Simulation summary

compound	space group	functional	result	observed
monoclinic silver thiocyanate	-	r²SCAN	optical permittivity ε_opt 4.41; lowest zone-centre optical mode frequency 24 cm⁻¹; highest phonon frequency at Γ with the non-analytical term correction 2196 cm⁻¹	-
ThGeWO7	R3m	r²SCAN	optical permittivity ε_opt 2.53; wavenumber of the softest optical phonon 30 cm⁻¹; highest phonon frequency at Γ with the non-analytical term correction 1030 cm⁻¹; width of the negative-permittivity region between 770 and 1250 cm⁻¹ 95 cm⁻¹	-
tantalum dioxyfluoride	P4/mmm	HSE06	optical permittivity ε_opt 3.84; lowest zone-centre optical mode frequency -144 cm⁻¹; highest phonon frequency at Γ with the non-analytical term correction 952 cm⁻¹	-
GeOsS	Pmn21	GGA-PBEsol	optical permittivity ε_opt 18.96; lowest zone-centre optical mode frequency 112 cm⁻¹; highest phonon frequency at Γ with the non-analytical term correction 461 cm⁻¹; average transverse effective charge of osmium -5.68 e; greatest of the three principal refractive indices 4.70	-
Li2TaSbO6	R3	r²SCAN	optical permittivity ε_opt 4.22; lowest zone-centre optical mode frequency 174 cm⁻¹; highest phonon frequency at Γ with the non-analytical term correction 865 cm⁻¹; ω_min of the polar optical modes 174 cm⁻¹; birefringence Δn at zero frequency 1.22	-
BaGa2Si2O8	C2/c	r²SCAN	optical permittivity ε_opt 2.70; lowest zone-centre optical mode frequency 46 cm⁻¹; highest phonon frequency at Γ with the non-analytical term correction 1100 cm⁻¹	-
Be7GeN6	R-3m	r²SCAN	optical permittivity ε_opt 4.56; wavenumber of the softest optical phonon 160 cm⁻¹; highest phonon frequency at Γ with the non-analytical term correction 1154 cm⁻¹; width of the negative-permittivity region between 770 and 1250 cm⁻¹ 29 cm⁻¹	-
sodium tantalate	R-3	r²SCAN	optical permittivity ε_opt 3.50; lowest zone-centre optical mode frequency 117 cm⁻¹; highest phonon frequency at Γ with the non-analytical term correction 807 cm⁻¹; ω_min of the polar optical modes 169 cm⁻¹; birefringence Δn at zero frequency 1.37	-
KCaBr3	Cmcm	r²SCAN	optical permittivity ε_opt 2.94	-
NaN3	R-3m	r²SCAN	optical permittivity ε_opt 2.27; lowest zone-centre optical mode frequency 124 cm⁻¹; highest phonon frequency at Γ with the non-analytical term correction 2273 cm⁻¹; average frequency ω_avg of the polar lattice vibrations 206 cm⁻¹	electronic permittivity = 2.2
Na3TlF6	R3	r²SCAN	optical permittivity ε_opt 2.09; lowest zone-centre optical mode frequency 125 cm⁻¹; highest phonon frequency at Γ with the non-analytical term correction 462 cm⁻¹	-
beryllium fluoride	P6/m	r²SCAN	optical permittivity ε_opt 1.54	-
CaMg2N2	P-3m1	r²SCAN	optical permittivity ε_opt 5.18; wavenumber of the softest optical phonon 187 cm⁻¹; highest phonon frequency at Γ with the non-analytical term correction 651 cm⁻¹	-
AlRhO3	R-3	r²SCAN	optical permittivity ε_opt 5.85; lowest zone-centre optical mode frequency 242 cm⁻¹; highest phonon frequency at Γ with the non-analytical term correction 742 cm⁻¹; average frequency ω_avg of the polar lattice vibrations 462 cm⁻¹	-
quartz-type germanium dioxide	-	r²SCAN	optical permittivity ε_opt 2.95; lowest zone-centre optical mode frequency 122 cm⁻¹; highest phonon frequency at Γ with the non-analytical term correction 965 cm⁻¹; average frequency ω_avg of the polar lattice vibrations 312 cm⁻¹	GeO2 (P42/mnm): electronic permittivity = 4.1 (in the basal plane)
PbY2Br4Cl4	C2/m	r²SCAN	optical permittivity ε_opt 3.40	-
GaAlAs2	P-4m2	r²SCAN	optical permittivity ε_opt 9.63	-
LiPaF6	Fm-3m	r²SCAN	optical permittivity ε_opt 1.98; lowest zone-centre optical mode frequency -39 cm⁻¹; highest phonon frequency at Γ with the non-analytical term correction 627 cm⁻¹	-
TlLuSe2	R-3m	r²SCAN	optical permittivity ε_opt 7.56	-
barium thorate	Imma	r²SCAN	optical permittivity ε_opt 4.00; lowest zone-centre optical mode frequency 59 cm⁻¹; highest phonon frequency at Γ with the non-analytical term correction 692 cm⁻¹; average frequency ω_avg of the polar lattice vibrations 88 cm⁻¹	-
KWSe2	P-1	r²SCAN	optical permittivity ε_opt 10.55; wavenumber of the softest optical phonon 33 cm⁻¹; highest phonon frequency at Γ with the non-analytical term correction 301 cm⁻¹; greatest of the three principal refractive indices 3.78; average transverse effective charge of tungsten -0.19 e	-
BaPdS2	Cmcm	r²SCAN	optical permittivity ε_opt 6.84; lowest zone-centre optical mode frequency 49 cm⁻¹; highest phonon frequency at Γ with the non-analytical term correction 337 cm⁻¹	-
Li2Si5O11	Aem2	r²SCAN	optical permittivity ε_opt 2.35	-
Cu2AuVSe4	P-42m	r²SCAN	optical permittivity ε_opt 8.15; lowest zone-centre optical mode frequency 45 cm⁻¹; highest phonon frequency at Γ with the non-analytical term correction 334 cm⁻¹; 1/ε_∞ − 1/ε_0 0.0079	-
LiCd2BrCl4	P3m1	r²SCAN	optical permittivity ε_opt 3.18	-
hexagonal HoGaO3	P63cm	r²SCAN	optical permittivity ε_opt 3.91; lowest zone-centre optical mode frequency 79 cm⁻¹; highest phonon frequency at Γ with the non-analytical term correction 725 cm⁻¹; average frequency ω_avg of the polar lattice vibrations 305 cm⁻¹	-
CuBeF4	P21/c	PBEsol+U	optical permittivity ε_opt 2.25; wavenumber of the softest optical phonon 49 cm⁻¹; highest phonon frequency at Γ with the non-analytical term correction 902 cm⁻¹; combined spectral width of the hyperbolic regions 287 cm⁻¹; ω_min of the polar optical modes 70 cm⁻¹	-
cesium tantalate	R3m	r²SCAN	optical permittivity ε_opt 4.45; lowest zone-centre optical mode frequency 146 cm⁻¹; highest phonon frequency at Γ with the non-analytical term correction 721 cm⁻¹	-
NaBi3O4Cl2	Amm2	r²SCAN	optical permittivity ε_opt 4.76	-
LiBeN	P4/nmm	r²SCAN	optical permittivity ε_opt 4.12; lowest zone-centre optical mode frequency 185 cm⁻¹; highest phonon frequency at Γ with the non-analytical term correction 972 cm⁻¹; ω_min of the polar optical modes 185 cm⁻¹; birefringence Δn at zero frequency 2.25	-
LiBe2AlS4	I-42m	r²SCAN	optical permittivity ε_opt 4.55; lowest zone-centre optical mode frequency 186 cm⁻¹; highest phonon frequency at Γ with the non-analytical term correction 612 cm⁻¹; average frequency ω_avg of the polar lattice vibrations 434 cm⁻¹	-
magnesium hexafluorozirconate	R-3	r²SCAN	optical permittivity ε_opt 2.00; wavenumber of the softest optical phonon 54 cm⁻¹; highest phonon frequency at Γ with the non-analytical term correction 662 cm⁻¹; 1/ε_∞ − 1/ε_0 0.321	-